Computed values

| Formula | Space group | Case | Method | Remark | Result | lab value |
|---|---|---|---|---|---|---|
| PdNiCl6 | R-3 | - | GGA-PBEsol | not the ground state | lowest optical phonon frequency at Γ (imaginary shown as negative) 87.79 1/cm | - |
| Rb3AuI4 | Cmmm | - | SCAN | doubtful: it includes the strain energy of another functional's geometry | ΔE_f -1.31 eV/atom | - |
| Ti3RuAl3Sn2 | P-62m | - | HSE | doubtful: it includes the strain energy of another functional's geometry | ΔE_f -0.38 eV/atom | - |
| TaMo5Rh2 | P-4m2 | - | OFR2 | doubtful | D(E) averaged from about 0.2 eV below to about 0.2 eV above E_F 1.160 states/eV per atom | - |
| ZrTiSnSe6 | P3m1 | - | LDA (VWN) | - | D(E) averaged from about 0.2 eV below to about 0.2 eV above E_F 0.144 states/eV per atom | - |
| NaLi2S9 | Imm2 | - | r2SCAN+D3(BJ)-ATM | - | D(E) averaged from about 0.4 eV below to about 0.4 eV above E_F 0.173 states/eV per atom | - |
| gamma''-NbNi3 | I4/mmm | [110] axis strained uniaxially by +0.5% | r²SCAN | - | average Poisson strain -0.152 % | - |
| Mg2Cd3S5 | R-3m | under biaxial strain of -2% in the (10-10) plane | GGA-PBEsol | without LO-TO splitting | highest phonon wavenumber at q = 0 (without LO–TO splitting) 365 1/cm | - |
| BaAg2Se2 | I4/mmm | - | r²SCAN | - | crystallographic density D_x 6.778 g/cm3; avg. NN distance r_NN 2.908 Å; unit-cell parameter a 4.195 Å; length of lattice vector c 14.23 Å; average of the 4 shortest interatomic distances from the Se site 2.776 Å | - |
| SrRuCdH6 | R3m | - | PBE0 | - | calculated band gap 4.36 eV | - |
| La3P2Se | Immm | - | r²SCAN | - | lowest optical phonon frequency at Γ (imaginary shown as negative) 92.29 1/cm | - |
| CuAu-ordered CuAlSe2 | P-4m2 | -0.8% uniaxial strain along [110] | LDA | - | volume 20.1 Å³ per atom | unstrained CuAlSe2 (I-42d): volume = 21.54 Å³/atom (diffraction) |
| SrAg5 | P6/mmm | - | r²SCAN | - | crystallographic density D_x 8.021 g/cm3; avg. NN distance r_NN 2.906 Å; unit-cell parameter a 5.709 Å; length of lattice vector c 4.597 Å; mean first-shell distance ⟨R⟩ for the Ag site 2.837 Å | density = 8.16 g/cm³ (hexagonal), a = 5.675, c = 4.619 Å (diffraction) |
| Y4Si2N | I4/mmm | - | r²SCAN | - | calculated band gap 0.00 eV | - |
| WCuAl4 | I4/mmm | - | HSE | - | D(E) averaged from about 0.2 eV below to about 0.2 eV above E_F 0.124 states/eV per atom | - |
| Ti4Si3GeSe4 | I-42m | - | GGA-PBEsol | doubtful: differences from other cells or methods may come from unequal k-meshes, smearings or other settings; without LO-TO splitting | highest phonon wavenumber at q = 0 (without LO–TO splitting) 425 1/cm | - |